When a tantalum-on-titanium substitution in B27 titanium monosilicide (doped with 12.5% tantalum) is calculated with DFT (LDA) (remark: doubtful: the average over energy may be far from the value at the Fermi level itself, and can even change the other way), the density of electronic states g(E) within roughly 0.4 eV on either side of the Fermi level is 0.430 states/eV per atom.
When In4AlP5 (R3m) is calculated with DFT (PBEsol), the lattice parameter a is 4.098 Å and the cell parameter along the c axis is 50.22 Å.
When MnP-type palladium monosilicide(1 0 0) surface (8.4 Å thick layer) is calculated with PW91, the work function Φ is 4.84 eV.
We ran WC on a neutral vacant silicon site (site 2 of 5) in 15R-silicon carbide (70-atom supercell, Si-rich conditions) (remark: doubtful: it includes the strain energy of another functional's geometry) and found that its formation energy is 8.24 eV.
When a sheet of As2Se3 (P21/c) (2 layers) is calculated with hybrid DFT (HSE06), the computed minimum direct band gap is 2.041 eV. Measurements on bulk As2Se3 (phase not stated) find a smallest direct gap of 2.2 eV (single crystal, optical absorption and photoconduction).
When neutral interstitial lead in rock-salt lead selenide (Fm-3m, No. 225) (32-atom simulation cell) is calculated with MS2 (remark: doubtful), the total magnetization of the cell is 0.381 μB and the maximum site-projected spin moment is 0.051 μB.
When Cu3Au-type Pt3Mn(1 1 1) surface (8.9 Å thick layer) is calculated with r²SCAN+rVV10 (remark: doubtful), the density of electronic states g(E) within roughly 0.2 eV on either side of the Fermi level is 0.826 states/eV per atom.
When In4Se3S (P3m1, No. 156) is calculated with PBEsol+D3(BJ), the computed largest Eg near the Fermi energy is 0.313 eV and the computed electronic gap between occupied and empty levels is 0.313 eV.
We ran DFT (PBE) on the (001) surface of karrooite (MgTi2O5) (Cmcm) (10.1 Å film) and found that its conduction band minimum below the vacuum level is 3.93 eV.
When WC-type niobium nitride(11-20) surface (8.8 Å thick layer) is calculated with DFT (PBEsol), the surface energy σ is 3.23 J m⁻².
When Zn3CdS3Se (R3m, No. 160) is calculated with r²SCAN+rVV10, the formation energy is -0.90 eV/atom.
We ran PBE0@PBE on a sheet of BiSbTe3 (R3m, No. 160) (3 monolayers) and found that its computed minimum direct band gap is 0.962 eV.
When C54 titanium disilicide(0 0 1) surface (Fddd, No. 70) (4.3 Å thick layer) is calculated with DFT (PBE), the density of electronic states g(E) within roughly 0.2 eV on either side of the Fermi level is 0.784 states/eV per atom.
When MoWSi4(1 1 0) surface (Imma, No. 74) (7.8 Å thick layer) is calculated with r²SCAN+SOC, the density of electronic states g(E) within roughly 0.2 eV on either side of the Fermi level is 0.398 states/eV per atom.
When SnSSe (Pm, No. 6) is calculated with DFT (LDA), the computed band gap is 0.63 eV. In the lab, SnSSe (alloy, P-3m1) shows a band gap of 1.59 eV (nanostructure, diffuse reflectance).
When the (11-20) surface of CdSnAs2 (R-3m) (4.0 Å film) is calculated with DFT (LDA), the IP is 5.18 eV.